Calculations on the rhodium iridium arsenide RhIrAs (F-43m) with DFT-r2SCAN yield an atomic volume of 15.5 Å3/atom.
With DFT-r2SCAN, we obtain for the (1 0 3) surface plane of lithium platinum rhodium oxide LiPtRhO4 (Imma) (remark: may be polar) a surface formation energy of 1.58 J m-2.
With DFT-r2SCAN, we obtain for SrAl2GeO6 (P312) a bulk elastic modulus of 124 GPa.
With DFT-r2SCAN, we obtain for the (110) surface of Li2Ti3Pd2AuIn2Al (I-4m2) (remark: may be polar) a surface formation energy of 1.69 J m-2.
With r²SCANh, we obtain for tristrontium tungstate (Sr3WO6) (P2_1/c) a net magnetic moment μ of 0.00 Bohr magnetons per atom.
With DFT-r2SCAN, we obtain for the (10-16) surface plane of manganese bismuth antimonide Mn3Bi2Sb (P6_3/mmc) a surface formation energy of 0.63 J m-2.
With r²SCAN+U, we obtain for the thallium copper vanadium oxide Tl3Cu2V2O8 (P-1) a calculated band gap E_g of 1.36 eV.
Calculations on the copper gold aluminum oxide CuAuAl2O4 (P-6m2) (temperature: 300) with r²SCAN+U yield a phonon thermal conductivity κ_ph in the direction where it is highest, from the Boltzmann equation with r2SCAN+U at 300 K of 39.50 W m-1 K-1, an average lattice thermal conductivity of the isotopically pure crystal at 300 K (BTE, r2SCAN+U) of 35.20 W m-1 K-1, a four-phonon contribution to the total scattering rate of heat-carrying phonons at 300 K (BTE, r2SCAN+U) of 8.4 %, a thermal-conductivity-weighted median phonon mean free path Λ_50 at 300 K (Boltzmann transport, r2SCAN with Hubbard U) of 41.4 nm, a BTE-calculated LTC along the a axis at 300 K using r2SCAN+U of 39.50 W m-1 K-1 and a r2SCAN+U phonon thermal conductivity in the b direction at 300 K from the Boltzmann transport equation of 39.50 W m-1 K-1.
Calculations on gadolinium orthoferrite (GdFeO3) (Pnma) with r²SCAN+U yield a heat of formation of -2.81 eV per atom. Measurements on it find a formation enthalpy of -1360 kJ/mol (298.15 K, solid-state electrochemical cells and DSC).
With r²SCANh, we obtain for CsRbLuGaO4 (I-4) an electronic part of the relative permittivity (ε_el) of 2.97, a lowest zone-center optical phonon frequency of 60 cm^-1 and a highest zone-centre phonon wavenumber with the longitudinal-optical (LO) correction of 774 cm^-1.
Calculations on the sodium calcium niobium oxide Na2CaNb4O8 (Cmce) with DFT-HSE06 yield an atomic volume of 11.6 Å3/atom.
With DFT-r2SCAN, we obtain for NaCaTi2W2FeCo3As6 (Pm) an atomic volume of 17.2 Å3/atom.